Calculated properties

BaCu4P2 (R-3m), -1% biaxial strain in the (0001) plane / PET-OMat-S (machine-learned potential) / volume 16.6 Å³ per atom
monoclinic LiCdInSe3 (Cm) / PBEsol / volume 26.5 Å³ per atom
trigonal Ni3In2 (P-3m1) / r2SCAN / volume 15.5 Å³ per atom
orthorhombic Ge5Si4C (Imm2) / r2SCAN / volume 19.2 Å³ per atom
monoclinic TeAsI (P21/m) / r2SCAN+D3(BJ) / volume 32.9 Å³ per atom
rhombohedral Cr2ZnC (R-3m) / r2SCAN / volume 10.9 Å³ per atom
trigonal SnCdSe2 (P3m1) / r2SCAN+rVV10 / volume 30.9 Å³ per atom
Fe3Co4Si (I4/mmm) / r2SCAN / volume 11.2 Å³ per atom
triclinic C4H5IN2O (P-1), -4.5% isotropic strain within the (010) plane / rVV10 / volume 11.1 Å³ per atom [measured: unstrained C4H5IN2O (P-1): volume 12.42 Å³/atom (296 K, diffraction)]
CrCoFe6 (I4/mmm) / PBEsol (remark: doubtful) / volume 10.9 Å³ per atom
GeSi5 (C222), -1.5% biaxial strain in the (001) plane / HSE06 / volume 20.1 Å³ per atom
triclinic C12H14Cl2P2O8 (P-1) / rVV10 / volume 10.7 Å³ per atom
rhombohedral Zr3MoC4 (R-3m) / r2SCAN / volume 12.3 Å³ per atom
monoclinic C12H8O2S (C2/c), at 1 gigapascals / r2SCAN+D3(BJ) / volume 9.6 Å³ per atom [measured: C12H8O2S (C2/c) at ambient pressure: volume 10.61 Å³/atom (173 K, diffraction)]
orthorhombic KNbO3 (Amm2), at 5 gigapascals / PBEsol / volume 12.4 Å³ per atom [measured: KNbO3 (Amm2) at ambient pressure: volume 12.94 Å³/atom (diffraction)]
Pt10CoNi (P2/m) / PBEsol (remark: not the ground state) / volume 14.6 Å³ per atom
trigonal Pd3TeSSe4 (P3m1) / r2SCAN+D3(BJ) / volume 20.0 Å³ per atom
rhombohedral Pt2NiSi3 (R3m) / r2SCAN+rVV10 / volume 15.2 Å³ per atom
tetragonal NbGe2 (I4/mmm) / PBEsol / volume 15.9 Å³ per atom
Mg2ZrTiO6 (R3), +2.4% biaxial strain in the (11-20) plane / r2SCAN / volume 11.1 Å³ per atom
Ni4CuAgIn6 (P2/m), +2.4% uniaxial strain along [100] / PET-MAD-S 1.6 (machine-learned potential) / volume 18.2 Å³ per atom
cubic Hf3Al (Pm-3n) / PET-OMat-S (machine-learned potential) / volume 20.6 Å³ per atom
tetragonal Sc2InAlN4 (P4mm) / HSE06 / volume 11.0 Å³ per atom
triclinic Ag4Tl4S6TeSe (P1) / r2SCAN / volume 27.1 Å³ per atom